Task: estimate the PET-OMAD-S (machine-learned potential) result for Ta2Nb2TiC5 in Cm.
Answer: compression modulus 279 GPa

Q: What does LAK give for CaCH2O3Cl in C2/m (+1% biaxial strain in the (001) plane)?
A: The calculated energy gap is 4.18 eV.

Task: estimate the HSE06 result for YScSi2O7 in C2.
Answer: calculated energy gap 6.81 eV

In experiments on SiC (3C (zinc blende), F-43m) at ambient pressure, the highest zone-centre phonon is 797.5 cm⁻¹ (292 K, FTIR reflectance).
Task: estimate the PW91 result for 3C-SiC in F-43m (at 10 gigapascals) (remark: without LO-TO splitting).
Answer: highest Γ-point phonon frequency 813 cm^-1